DFT results

[HSE06 hybrid DFT] SrTaNO2 in #26, -1% uniaxial deformation along [010]: unit-cell parameter a = 3.984 Å, lattice parameter b = 5.709 Å, c = 5.773 Å, ρ_calc = 7.957 g/cc, average distance from each atom to its closest neighbor = 2.081 Å, shortest bond length from Ta to its first coordination sphere = 1.887 Å
[DFT (PBEsol)] BaTaP2 in R-3m: average DOS within approximately ±0.2 eV of the Fermi level = 0.545 states/eV per atom, Fermi velocity averaged over the Fermi surface = 4.358 10⁵ m/s, G_VRH = 52.74 GPa, Young's modulus E in the Hill approximation = 133.0 GPa, elastic constant C11 = 148.5 GPa, elastic constant C12 = 45.41 GPa
[r2SCAN meta-GGA] YCoNi3Sn6 in #8: shortest bond length from Y to its first coordination sphere = 3.117 Å, longest Y–neighbour distance in the first coordination sphere = 3.685 Å
[HSE06 hybrid DFT] ReVS2Se2 in P-6m2, on the lattice of ZrVS2Se2: average DOS within approximately ±0.2 eV of the Fermi level = 0.234 states/eV per atom, spin polarisation of the electronic states near the Fermi level = 73.70 %, largest atomic spin magnetic moment = 1.542 μB
[SevenNet-l3i5 (machine-learned potential)] SrMnIrAs2 in #22, -0.8% uniaxial deformation along [001]: strain energy E_s = 0.262 meV atom⁻¹, axial stress under uniaxial loading (tensile positive) = -0.514 GPa
[HSE06 hybrid DFT] LaY2In3Se6 in #15: ρ_calc = 5.280 g/cc, average distance from each atom to its closest neighbor = 2.968 Å, unit-cell parameter a = 15.64 Å, lattice parameter b = 12.68 Å, c = 7.289 Å, cell angle beta (conventional cell) = 98.84 degrees
[r2SCAN meta-GGA] ScCoC2 in #38: θ_D^el = 683.8 K
[HSE06 hybrid DFT] AgAu3Hg4S4 in #2, -1.5% isotropic strain within the (100) plane: longest Hg–neighbour distance in the first coordination sphere = 2.620 Å, relative change in the (100) interplanar spacing = 1.245 %
[HSE06+D3(BJ)] C3H3N3S3 in #2, pressure: 1 GPa: mean atomic volume = 12.6 Å^3/atom [measured: C3H3N3S3 (P-1) at ambient pressure: volume 13.54 Å³/atom (173 K, diffraction)]
[SevenNet-0 (machine-learned potential)] Cr2CoGe in #216: lowest Γ-point phonon frequency excluding acoustic modes (imaginary reported as negative) = 35.64 cm^-1
[BEEF-vdW] MnCu2Zn in #123, -1% isotropic strain within the (001) plane: average DOS within approximately ±0.4 eV of the Fermi level = 0.641 states/eV per atom, largest atomic spin magnetic moment = 3.146 μB
[PET-OMat-S (machine-learned potential)] MnCoCd2 in #123: lowest Γ-point phonon frequency excluding acoustic modes (imaginary reported as negative) = 92.32 cm^-1
[MACE-MPA-0 (machine-learned potential)] Ag4Zn2Si2SeSTe6 in P1: mean atomic volume = 29.0 Å^3/atom
[mBEEF] Rh2Pd3 in #166, -0.8% uniaxial deformation along [1-100]: calculated E_g = 0.00 eV
[evGW@r2SCAN] Cs3NbO8 in #121: calculated minimum direct band gap = 6.975 eV
[HSE06 hybrid DFT] TaBAsO in #129, lattice fixed to that of VBAsO: average DOS within approximately ±0.2 eV of the Fermi level = 0.414 states/eV per atom